{"formula": "InGaSe2 (indium gallium selenide)", "sg": "Fd-3m, no. 227", "xc": "GGA-PBEsol", "bulk modulus [GPa]": 56}
{"formula": "HgZnSSe", "sg": "R3m, no. 160", "xc": "GGA-PBEsol", "lowest optical phonon at the zone centre (negative if imaginary) [cm⁻¹]": 34.93}
{"formula": "chalcopyrite AgInSe2", "sg": "I-42d, no. 122", "xc": "GGA-PBEsol", "volume [Å³/atom]": 27.3, "lab value": "volume 27.00 Å³/atom (diffraction)"}
{"formula": "RbKNaAs (rubidium potassium sodium arsenide)", "sg": "P63mc, no. 186", "xc": "SevenNet-l3i5 (machine-learned potential)", "formation energy [eV/atom]": -0.37}
{"formula": "BaCa3Ge4O12", "sg": "Pm, no. 6", "case": "-1.2% biaxial strain in the (100) plane", "xc": "GGA-PBEsol", "remark": "doubtful", "hole mass (harmonic mean over directions) [m_e]": 1.188}
{"formula": "intermetallic FePd3Ni4", "sg": "I4/mmm, no. 139", "xc": "GGA-PBEsol", "lowest optical phonon at the zone centre (negative if imaginary) [cm⁻¹]": 118.9}
{"formula": "Hf2PtS6 (hafnium platinum sulfide)", "sg": "P-3m1, no. 164", "xc": "RPA@r²SCAN", "formation energy [eV/atom]": -1.38}
{"formula": "Fe3Si2 (iron silicide)", "sg": "R-3m, no. 166", "xc": "AM05", "net magnetic moment [μB/atom]": 0.92}
{"formula": "Pb2MgSbP", "sg": "Cmc21", "xc": "HSE", "calculated smallest direct gap [eV]": 0.730}
{"formula": "intermetallic TaRh2Al", "sg": "P4/mmm, no. 123", "xc": "r²SCAN", "lattice constant a [Å]": 2.885, "lattice constant c [Å]": 6.916, "density [g/cm³]": 11.93, "mean distance to the nearest neighbour [Å]": 2.623, "shortest distance from Rh to its first shell of neighbours [Å]": 2.568, "longest distance from Rh to its first shell of neighbours [Å]": 3.119}
{"formula": "TaPt", "sg": "Pmma", "xc": "BEEF-vdW", "density of states within about 0.2 eV of the Fermi level [states/eV per atom]": 0.862, "mean Fermi velocity [10⁵ m/s]": 3.749, "shear modulus (Hill average) [GPa]": 100.3, "Young's modulus (Hill average) [GPa]": 263.6, "Poisson's ratio (Hill average)": 0.314, "longitudinal speed of sound in a polycrystal [km/s]": 4.439}
{"formula": "Hf3TiRh4Ge4", "sg": "Pm", "xc": "GGA-PBEsol", "volume [Å³/atom]": 15.8}